Q: What does PET-OMAD-S (machine-learned potential) give for CuAl3 in P4/mmm, tetragonal?
A: The volume is 14.6 Å³/atom.

Task: estimate the GGA-PBE result for NaBiSn2O6 in P4mm, tetragonal.
Answer: electron band mass 0.33 mₑ

Q: What does GGA-PBEsol give for ordered Hf0.5Zr0.5 in Cm, monoclinic (on the lattice of HfTi)?
A: The mean nearest-neighbour distance is 2.957 Å and the ⟨dNN⟩ (Zr site, 12-fold coordination) is 3.010 Å.

Task: estimate the EAM (force field) result for ZrTa2 in I4/mmm, tetragonal (+3% uniaxial strain along [001], other dimensions held).
Answer: lowest q = 0 optical phonon frequency ν_opt (minus sign if imaginary) 116.3 cm^-1

Task: estimate the AM05 result for LaLuO3 in P3m1, trigonal (+1.6% uniaxial strain along [0001], other dimensions held).
Answer: calculated bandgap energy 4.22 eV
Measurements on LaLuO3 (Pnma) find an optical gap of 5.6 eV (at an unstated temperature, on a single crystal).

Q: What does SevenNet-l3i5+D3(BJ) (machine-learned potential) give for 1T-HfSe2 in P-3m1?
A: The Hill-averaged shear modulus GH is 22.10 GPa, the Young's modulus E in the Hill approximation is 55.70 GPa, the C11 is 100.3 GPa, the C12 is 29.96 GPa, the C13 is 16.18 GPa and the C33 is 49.15 GPa.

Q: What does GGA-PBE give for α-Rh2O3 (+2% biaxial strain in the (0001) plane)?
A: The lowest q = 0 optical phonon frequency ν_opt (minus sign if imaginary) is 185.5 cm^-1.

Task: estimate the MACE-MPA-0 (machine-learned potential) result for PdIn2Zn in Pmm2, orthorhombic.
Answer: formation energy from the elements -0.19 eV/atom